First-principles data

Q: What does PBE give for rhombohedral Co3RuSi4 (R3)?
A: The lattice parameter along the a axis is 6.382 Å, the c-axis lattice parameter is 7.871 Å, the theoretical density is 7.002 g/cm3, the mean nearest-neighbor separation is 2.324 Å, the minimum first-shell distance around Ru is 2.381 Å and the longest center-to-vertex distance in the Ru coordination polyhedron is 2.814 Å.

Task: estimate the PBE result for rhombohedral FeTiO3 (R3c) (uniaxially strained by +1.6% along [0001]).
Answer: lattice parameter along the a axis 5.088 Å, c-axis lattice parameter 14.04 Å, theoretical density 4.801 g/cm3, mean nearest-neighbor separation 1.940 Å, minimum first-shell distance around Fe 2.055 Å and longest center-to-vertex distance in the Fe coordination polyhedron 2.124 Å
Experiment gives unstrained FeTiO3 (LiNbO3-type, R3c) a = 5.124, c = 13.747 Å (hexagonal setting, synchrotron powder XRD). Experiment gives unstrained FeTiO3 (wangdaodeite (LiNbO3 type), R3c) a density of 4.9 g/cm³.

Q: What does PBEsol give for rhombohedral Ga2In3P3As2 (R3m)?
A: The lattice parameter along the a axis is 4.092 Å, the c-axis lattice parameter is 50.30 Å, the theoretical density is 4.962 g/cm3, the mean nearest-neighbor separation is 2.488 Å, the minimum first-shell distance around In is 2.524 Å and the longest center-to-vertex distance in the In coordination polyhedron is 2.568 Å.

Task: estimate the PBEsol result for tetragonal SnCeSr2O6 (P4/mmm) (at p = 3 GPa).
Answer: lattice parameter along the a axis 5.920 Å, c-axis lattice parameter 4.217 Å, theoretical density 5.956 g/cm3, mean nearest-neighbor separation 2.231 Å, minimum first-shell distance around Sn 2.013 Å and longest center-to-vertex distance in the Sn coordination polyhedron 2.109 Å

Q: What does PBEsol give for tetragonal SnZrSr2O6 (I4/m) (uniaxially strained by +1.6% along [001])?
A: The lattice parameter along the a axis is 5.694 Å, the c-axis lattice parameter is 8.391 Å, the theoretical density is 5.874 g/cm3, the mean nearest-neighbor separation is 2.176 Å, the minimum first-shell distance around Sn is 2.055 Å and the longest center-to-vertex distance in the Sn coordination polyhedron is 2.095 Å.

Task: estimate the r²SCAN result for SnGeSi6 (Amm2) (+1.6% uniaxial strain along [010]).
Answer: lattice parameter along the a axis 3.956 Å, cell length b 8.059 Å, c-axis lattice parameter 11.17 Å, theoretical density 3.357 g/cm3, mean nearest-neighbor separation 2.403 Å and minimum first-shell distance around Sn 2.519 Å

Task: estimate the PBEsol result for orthorhombic Al2TaTi (Pmmm) (at p = 3 GPa).
Answer: lattice parameter along the a axis 2.795 Å, cell length b 4.041 Å, c-axis lattice parameter 5.566 Å, theoretical density 7.469 g/cm3 and mean nearest-neighbor separation 2.770 Å

Q: What does PBEsol give for rhombohedral GeTe?
A: The lattice parameter along the a axis is 4.156 Å, the c-axis lattice parameter is 10.44 Å, the theoretical density is 6.384 g/cm3, the mean nearest-neighbor separation is 2.827 Å, the minimum first-shell distance around Te is 2.827 Å and the longest center-to-vertex distance in the Te coordination polyhedron is 3.115 Å.
When it is measured, a = 4.16, c = 10.677 Å (powder XRD) and the density is 6.14 g/cm³.

Task: estimate the PBEsol result for trigonal Li2NaH3 (P-3m1) (uniaxially strained by -2% along [11-20]).
Answer: lattice parameter along the a axis 3.020 Å, c-axis lattice parameter 7.438 Å, theoretical density 1.142 g/cm3, mean nearest-neighbor separation 2.088 Å, minimum first-shell distance around Li 2.050 Å and longest center-to-vertex distance in the Li coordination polyhedron 2.095 Å

Task: estimate the PBEsol result for tetragonal TaScO4 (P-4m2).
Answer: lattice parameter along the a axis 3.484 Å, c-axis lattice parameter 5.134 Å, theoretical density 7.726 g/cm3, mean nearest-neighbor separation 2.015 Å, minimum first-shell distance around Ta 1.979 Å and longest center-to-vertex distance in the Ta coordination polyhedron 1.979 Å

Q: What does PBE+D3(BJ) give for Mo3VS8 (Pmm2) (+1% biaxial strain in the (010) plane)?
A: The lattice parameter along the a axis is 3.179 Å, the cell length b is 11.82 Å, the c-axis lattice parameter is 5.515 Å, the theoretical density is 4.768 g/cm3, the mean nearest-neighbor separation is 2.381 Å and the minimum first-shell distance around V is 2.346 Å.

Task: estimate the PBE result for monoclinic ordered GaP0.875Sb0.125 (Cm) (uniaxially strained by +3% along [010]).
Answer: lattice parameter along the a axis 26.77 Å, cell length b 4.061 Å, c-axis lattice parameter 6.768 Å, theoretical density 4.181 g/cm3, mean nearest-neighbor separation 2.402 Å and minimum first-shell distance around P 2.341 Å

Q: What does PBE give for rhombohedral Al9Ni3Lu (R32)?
A: The lattice parameter along the a axis is 7.257 Å and the c-axis lattice parameter is 27.32 Å.

Q: What does PBEsol give for SnGeSi2O8 (C2) (+2.4% biaxial strain in the (001) plane)?
A: The lattice parameter along the a axis is 7.308 Å, the cell length b is 7.293 Å, the c-axis lattice parameter is 7.210 Å, the theoretical density is 3.245 g/cm3, the mean nearest-neighbor separation is 1.667 Å and the minimum first-shell distance around Ge is 1.741 Å.

Task: estimate the PBE+D3(BJ) result for trigonal ZrSSe (P3m1).
Answer: lattice parameter along the a axis 3.686 Å, c-axis lattice parameter 5.885 Å, theoretical density 4.849 g/cm3, mean nearest-neighbor separation 2.598 Å, minimum first-shell distance around Zr 2.551 Å and longest center-to-vertex distance in the Zr coordination polyhedron 2.692 Å

Task: estimate the PBEsol result for monoclinic Ga3InN2As2 (Pm) ((001)-plane biaxial strain: +1.5%).
Answer: lattice parameter along the a axis 6.161 Å, cell length b 3.633 Å, c-axis lattice parameter 6.327 Å, theoretical density 5.885 g/cm3, mean nearest-neighbor separation 2.140 Å and minimum first-shell distance around Ga 1.986 Å